Calculated properties

compound  symmetry  system  theory  remark  result  lab value
LaNaOSe  P4/nmm  -  vdW-DF-C09  -  energy of formation -2.46 eV/atom  -
Mn2SiMoC4  P3m1  -  hybrid DFT (HSE06)  -  calculated band gap 0.00 eV  -
wurtzite ZnTe  -  -1.2% biaxial strain in the (10-10) plane  vdW-DF3-opt1  -  energy relative to the unstrained cell 2.977 meV/atom; mean in-plane stress, positive in tension -1.151 GPa  -
Hf<sub>4</sub>AsPTe<sub>4</sub>  C2/m  -  DFT (r2SCAN)  doubtful: it includes the strain energy of another functional's geometry  energy of formation -1.11 eV/atom  -
La4Sn3Ge  Cm  -  SevenNet-l3i5 (machine-learned potential)  -  volume 31.1 Å³/atom  -
NbW2Pt3  P4/mmm  -  PET-OMat-S (machine-learned potential)  -  lowest optical phonon at the zone centre (negative if imaginary) 65.35 cm⁻¹  -
cesium potassium sulfide (CsKS)  R-3m  on the lattice of CsRbS  DFT (PBEsol)  without LO-TO splitting  top optical phonon 170 cm-1  -
NiAlCu<sub>2</sub> intermetallic  I-4m2  -  DFT (PBEsol)  -  phonon-limited resistivity at 300 K 5.7 μΩ cm  -
V<sub>2</sub>ZrS<sub>5</sub>Te  P3m1  -  r2SCAN+rVV10  -  net moment 0.22 μB/atom  -
CrPt<sub>2</sub>Ni intermetallic  P4/mmm  -  SevenNet-l3i5 (machine-learned potential)  -  volume 13.7 Å³/atom  -
Mn<sub>3</sub>ZnS<sub>2</sub>Te<sub>2</sub>  Pm  +1.2% shear strain between [001] and [010]  DFT (PBEsol)  -  calculated band gap 0.39 eV  -
ZrIn<sub>3</sub> intermetallic  I4/mmm  -1.2% biaxial strain in the (001) plane  PET-MAD-S 1.6 (machine-learned potential)  without LO-TO splitting  top optical phonon 197 cm-1  -
NaAl<sub>2</sub>S<sub>3</sub>I  Cm  -0.75% biaxial strain in the (001) plane  DFT (PBEsol)  -  lowest optical phonon at the zone centre (negative if imaginary) 36.27 cm⁻¹; mean electronic relative permittivity 4.095; long-wavelength refractive index (mean over directions) 2.024  -
magnesium titanium nitride (MgTiN<sub>2</sub>)  Pnma  -  DFT (PBEsol)  -  volume 11.3 Å³/atom  -
nickel niobium oxide (NiNb<sub>2</sub>O<sub>6</sub>)  C2/m  -  hybrid DFT (HSE06)  -  volume 12.1 Å³/atom  NiNb2O6 (Pbcn): volume = 11.09 Å³/atom (diffraction)
CuZn<sub>2</sub>Al intermetallic  I-4m2  -  PET-OMat-S (machine-learned potential)  -  bulk modulus 92 GPa  -
YNi<sub>4</sub>Sn intermetallic  Cmmm  -  HISS  -  volume 14.9 Å³/atom  -
sodium lanthanum actinium telluride (Na<sub>3</sub>LaAc<sub>2</sub>Te<sub>6</sub>)  C2/m  -  hybrid DFT (HSE06)  doubtful: it includes the strain energy of another functional's geometry  energy of mixing from NaAcTe2 and NaLaTe2 in the R-3m structure 1.724 meV/atom  -
Cd<sub>2</sub>Hg<sub>2</sub>SSe<sub>2</sub>Te  Amm2  -  PBEsol+D3  doubtful: it includes the strain energy of another functional's geometry  energy of formation -0.32 eV/atom  -
Mo2SSe2Te  R3m  +1.2% biaxial strain in the (0001) plane  r2SCAN+D3(BJ)  -  energy relative to the unstrained cell 3.995 meV/atom; mean in-plane stress, positive in tension 2.519 GPa  -
InGa<sub>3</sub>P<sub>2</sub>As<sub>2</sub>  P3m1  -  RS-DDH  -  calculated smallest direct gap 1.191 eV  -
Tl<sub>3</sub>Ga<sub>3</sub>SeS<sub>2</sub>Te<sub>3</sub>  P1  -  revPBE0  -  calculated band gap 1.40 eV  -
Y<sub>3</sub>Ru<sub>2</sub>Cu intermetallic  P4/mmm  -  DFT (PBEsol)  doubtful  Drude plasma energy (in the basal plane) 4.129 eV  -
ordered Hf<sub>0.75</sub>Zr<sub>0.25</sub>N  Pmm2  on the lattice of Hf3TiN4  rev-vdW-DF2  -  density of states within about 0.2 eV of the Fermi level 0.251 states/eV per atom  -
LiNbO2  P63/mmc  -3% uniaxial strain along [11-20], other dimensions held  DFT (r2SCAN)  -  energy relative to the unstrained cell 12.87 meV/atom; uniaxial stress, positive in tension -14.93 GPa  -
CaOBr  C2/m  -  HSE06+D3  -  calculated band gap 4.83 eV  -
SrYIr<sub>4</sub> intermetallic  F-43m  -  DFT-LDA  doubtful: it includes the strain energy of another functional's geometry  energy of formation -0.52 eV/atom  -
2H-SiC  P6<sub>3</sub>mc  +1% uniaxial strain along [11-20], other dimensions held  PBEsol+D3  -  energy relative to the unstrained cell 1.335 meV/atom; uniaxial stress, positive in tension 4.957 GPa  -
CsPbBr3  Cmcm  -  SOGGA  -  volume 36.8 Å³/atom  CsPbBr3 (Pnma): volume = 39.66 Å³/atom (293 K, diffraction)
trigonal Na2K3RbAs2  P3m1  under uniaxial strain of -2% in the [11-20] direction  DFT (r2SCAN)  -  energy relative to the unstrained cell 1.322 meV/atom; uniaxial stress, positive in tension -0.644 GPa  -
chalcopyrite AgGaS<sub>2</sub>  I-42d  +3% biaxial strain in the (110) plane, other dimensions held  DFT (PBEsol)  -  lowest optical phonon at the zone centre (negative if imaginary) 40.07 cm⁻¹  -
Ga3AlP2As2  Pmm2  at 1.5 GPa  DFT (r2SCAN)  -  volume 21.1 Å³/atom  -